Computed values

formula; symmetry; system; functional; remark; result; experiment
Bi2SeTe2; #160; nanosheet, 1-layer; RPBE+D3; doubtful; ionization potential (IP) 5.3 eV; -
GeNiPtSi; #4; (100)-oriented surface, 9.7-Å-thick slab; PBE; -; "average nearest-neighbour interatomic distance 2.410 angstrom; film thickness (nucleus to nucleus) 8.325 angstrom; shortest interatomic distance d_min 2.354 angstrom"; -
wurtzite indium antimonide; #186; (10-10)-oriented surface, 12.1-Å-thick slab; PBEsol+D3(BJ); -; electron affinity χ 4.0 eV; InSb (F-43m): electron affinity 4.59 eV (300 K)
orthorhombic nickel germanide; #62; (010)-oriented surface, 3.5-Å-thick slab; MACE-MPA-0 (machine-learned potential); -; surface energy 1.1 J m⁻²; -
AgCuNiSn; Pmn21; (100) surface, 6.5 Å film; SevenNet-l3i5 (machine-learned potential); -; surface energy 1.0 J m⁻²; -
CrNbO4 (chromium niobate); #119; (100)-oriented surface, 7.7-Å-thick slab; LDA; doubtful: it includes the strain energy of another functional's geometry; surface energy 1.0 J m⁻²; -
orthorhombic silver indium sulfide; -; (010)-oriented surface, 8.2-Å-thick slab; HSE06@PBE; -; theoretical band gap Eg 2.3 eV; bulk AgInS2 (Pna21): band gap 1.98 eV (300 K, polarized electroreflectance)
Cs3OCl; Pnma; -; LDA; -; theoretical lowest direct band-gap energy E_dir 1.343 eV; -
LuY; #166; (10-10)-oriented surface, 6.0-Å-thick slab; PBEsol; -; surface energy 1.2 J m⁻²; -
Ta3W2; #69; V_W⁰, supercell size: 35 atoms, chemical potential limit: Ta-rich; r²SCAN; -; formation enthalpy 4.1 eV; -
PdSSe; #29; (100)-oriented surface, 11.5-Å-thick slab; PBEsol; -; surface energy 0.6 J m⁻²; -
SnGeSi6O16; C2; neutral O vacancy (site 4 of 8), 24-atom cell; PBE0@PBE; -; "theoretical largest eigenvalue gap in the neighborhood of the Fermi level 6.938 eV; theoretical energy gap between occupied and unoccupied states 6.938 eV"; -